monoclinic CaAl2O4 (P21/m, monoclinic)
functional: r²SCAN+rVV10
elongation of the equilibrium shape: 1.21
flatness of the equilibrium shape: 1.033
share of the equilibrium shape on its main form of face: 25 %
mean surface energy of the equilibrium shape: 1.46 J/m²
formation energy of a 5 nm particle: -3.271 eV per atom
sphericity of the equilibrium shape: 0.88

B2S2O9 (C2)
functional: HSE
theoretical band gap: 9.10 eV

rhombohedral Ca3Al2O6 (R-3, rhombohedral)
functional: HSE
theoretical band gap: 4.91 eV

triclinic CsTe4Se2 (P1, triclinic)
functional: r²SCAN+rVV10
shear modulus: 7 GPa
Young's modulus: 17 GPa

10H-SiC (P3m1), Mg on Si's site
functional: r²SCAN, against HSE06's band edges
defect's acceptor level, above the valence-band top: 0.94 eV
defect's deepest level, from the nearer band edge: 1.42 eV

Ni2SiO4 spinel
functional: r²SCAN+U
largest atomic moment: 1.70 μB
magnetisation: 0.00 T
lead of parallel spins over the best other order: -2 meV per magnetic atom
experimental value: Ni2SiO4 (Pnma): ordered moment 2.08 μB (for Ni, 2 K, neutron powder diffraction)

VO(AsO4) (P21/c)
functional: DD-r²SCANH with spin-orbit coupling
excess of the least direct gap over the band gap by DD-r2SCANH: 0.01 eV

monoclinic Ag2CdS2 (P21/c, monoclinic)
functional: r²SCAN+rVV10
density: 6.44 g/cm³
energy above competing phases: 86 meV/atom
cohesive energy: 3.06 eV/atom